Simulation summary

Crystal	Space group	System	Functional	Theoretical band gap [eV]	experiment
RbTi2(PO4)3	R-3c, rhombohedral	-	PBE0	5.24	-
antifluorite Li2Se	-	-	rVV10	2.87	-
Sr2SnS3F2	Pnma, orthorhombic	r2SCAN-optimized structure	CAM-B3LYP	6.03	Sr2SnS3F2 (orthorhombic): band gap 3.06 eV
scheelite-type BaWO4	I41/a	-	DFT-r2SCAN	5.22	-
alpha-MoO3	Pnma	on the r2SCAN+rVV10 structure	G0W0 from r2SCAN	3.63	band gap 3.0 eV (orthorhombic layered)
LaCuOSe	P4/nmm, tetragonal	-	DFT-r2SCAN	1.84	band gap 2.82 eV (tetragonal, direct)
delafossite CuGaO2	R-3m	-	vdW-DF-cx	0.94	band gap 2.55 eV (powder, optical absorption)
magnetoplumbite (PbFe12O19)	-	-	HSEsol	2.67	band gap 2.3 eV (n-type electrode)
perovskite KCuF3	I4/mcm, tetragonal	-	RPBE	0.80	-
perovskite YTiO3	Pnma	-	B3LYP	2.39	band gap 0.6 eV (single crystal, 4 K, absorption onset)
fluorapatite (Ca5(PO4)3F)	-	-	HSEsol	7.49	-
Na3MoO4Cl	P4/nmm, tetragonal	r2SCAN-optimized structure	B3LYP	6.18	-